DFT results

According to optB88-vdW, half-Heusler TiPtGe (110) in F-43m (8.4 Å thick film) (remark: doubtful: it includes the strain energy of another functional's geometry) has a surface energy of 2.06 J/m2.

According to SCAN, the (100) face of gallium aluminum phosphide Ga2AlP3 in Imm2 (5.8 Å thick film) has an electron affinity χ of 5.11 eV.

In the lab, CdCr2S4 (Fd-3m) shows an ordered moment of 3 μB (normal cubic spinel, single crystal, for Cr, 2 K, SQUID magnetometry). At the hybrid DFT (HSE06) level, spinel cadmium chromium sulfide in Fd-3m shows a maximum local spin moment of 3.107 μ_B.

At the DFT-LDA level, F substituting for O in a sheet of CdH2O2 (1 in 14) (remark: doubtful) shows a WF of 2.41 eV.

At the DFT (PBEsol) level, the (100) face of niobium boride Nb3B2 in P4/mbm (12.3 Å thick film) shows an average nearest-neighbor distance of 2.167 Å, a slab thickness between the outermost nuclei of 11.09 Å and a shortest interatomic distance of 1.756 Å.

According to HSEsol, the Mo-Sn compound MoSn2 in P6222 (remark: doubtful: the step to a band edge, which was taken from another method's bands, may not hold here) has a calculated smallest direct gap of 0.851 eV.

At the PET-OMat-S (machine-learned potential) level, the yttrium scandium nitride YSc2N3 in P-3m1 shows a second-order elastic constant C44 of 131.9 GPa.

At the DFT (r2SCAN) level, a neutral N monovacancy (next to 1 Ga and 3 In) in indium gallium aluminum nitride In2GaAlN4 in P21 (32-site supercell) shows a calculated widest band gap in the vicinity of the Fermi level of 1.782 eV and a calculated E_LUMO − E_HOMO of 0.000 eV.

At the PBE+D3 level, Bi2SSeTe in R3m (remark: doubtful: it includes the strain energy of another functional's geometry) shows an enthalpy of formation of -0.31 eV per atom.

At the DFT (PBE) level, Pb2SnSe2Te (010) in Imm2 (12.4 Å thick film) shows a calculated E_gap of 0.70 eV.

According to rev-vdW-DF2, a two-dimensional structure of WSeTe in P-3m1 (2-layer stack) has an average nearest-neighbor distance of 2.615 Å, a vertical distance between the top and bottom atoms of 10.48 Å and an average interlayer spacing of 7.047 Å.

According to DFT (r2SCAN), the (11-20) face of cadmium manganese telluride CdMnTe2 in P3m1 (9.0 Å thick film) (remark: not the ground state) has a valence band maximum below the vacuum level of 5.16 eV.

At the DFT (r2SCAN) level, the (110) face of Mo-Cr-Al compound MoCrAl in I4mm (11.0 Å thick film) (remark: doubtful) shows a WF of 4.90 eV.

According to DFT (PBE), the (110) surface of CsCl-type LiAg in Pm-3m (9.0 Å film) has a surface energy of 0.62 J/m2.

According to DFT (r2SCAN), Si replacing B (4-fold site) in B3PN2 in Cmc21 (5.56% Si substitution) has a cell length a of 8.627 Å, a b of 4.791 Å, a c of 4.587 Å, a ⟨d⟩ from the doped site to its 2 NNs of 1.813 Å and a relative change in volume per atom of 2.663 %.

According to DFT (PBEsol), the (100) face of titanium gallium antimonide TiGaSb in Fdd2 (6.6 Å thick film) has a density of states N(E) averaged over approximately EF ± 0.2 eV of 0.910 states/eV per atom.

According to PET-OMat-S (machine-learned potential), the titanium niobium molybdenum silicide Ti2NbMoSi8 in C222 has an incompressibility of 165 GPa.

According to RPBE, a neutral H interstitial in TaNbN in P3m1 (27-atom cell) has a density of states N(E) averaged over approximately EF ± 0.4 eV of 0.400 states/eV per atom.

According to DFT (PBEsol), ordered W0.5Mo0.5 (110) in Cmme (7.7 Å thick film) has a surface energy of 3.60 J/m2.

At the DFT (PBE) level, Hf4CN3 in Pm-3m (remark: doubtful: it includes the strain energy of another functional's geometry) shows an enthalpy of formation of -1.52 eV per atom.

At the DFT-LDA level, a neutral O monovacancy (site 4 of 6) in ordered Ga1.5Al0.5O3 in Cm (vs. pure elements, 30 atoms/cell) (remark: doubtful: it includes the strain energy of another functional's geometry) shows a formation energy E_f of 5.45 eV.

According to GLLB-SC, Sn2P2IBr in Cm (remark: doubtful) has a directionally averaged hole effective mass (harmonic mean) of 0.612 m_0.

Experimentally, InN (P63mc) has an electron affinity of 5.8 eV. According to DFT (r2SCAN), cubic indium nitride (110) (7.1 Å thick film) has an electron affinity χ of 4.65 eV.

According to HSE03, a two-dimensional structure of BiSbSe2Te in R3m (2-layer stack) (remark: doubtful: the run may have ended in a false, metastable or unconverged electronic or spin state) has an electron affinity χ of 4.77 eV.

When bulk YNbO4 (C2/c) is measured, the optical gap is 4.1 eV (absorbance spectrum). At the PBE0@PBE level, the (001) face of YNbO4 (yttrium niobate) in P2/c (10.5 Å thick film) shows a calculated E_gap of 6.25 eV.

According to DFT (PBEsol), the (100) face of lithium vanadium aluminum oxide Li2VAlO4 in Pmmn (6.1 Å thick film) has a valence band maximum below the vacuum level of 2.60 eV.

At the DFT (PBE) level, HfGeZrTiO8 in P2 (remark: doubtful) shows a directionally averaged hole effective mass (harmonic mean) of 2.301 m_0.

According to r2SCAN+D3(BJ)-ATM, the (11-20) surface of In4AlN2Sb3 in R3m (6.2 Å film) (remark: doubtful: it includes the strain energy of another functional's geometry) has a surface energy of 0.44 J/m2.

At the DFT (PBEsol) level, MgPbSSe in R3m (remark: doubtful: it includes the strain energy of another functional's geometry) shows an enthalpy of formation of -0.89 eV per atom.

Experimentally, Ga2AlN3 (alloy, P63mc) has a band gap of 4.09 eV (film, photoluminescence peak). According to HSE06@PBE, the (11-20) face of gallium aluminum nitride Ga2AlN3 in P3m1 (9.5 Å thick film) has a calculated E_gap of 3.14 eV.

According to DFT (r2SCAN), Ru replacing Fe in cobalt iron silicide Co2FeSi in Fm-3m (on 1 of 8 sublattice sites) has a net magnetic moment of the simulation cell (spin only) of 46.45 μ_B and a maximum local spin moment of 3.101 μ_B.

According to DFT (PBEsol), the (111) surface of SrH2 in Fm-3m (13.5 Å film) (remark: doubtful: it includes the strain energy of another functional's geometry) has a surface energy of 0.35 J/m2.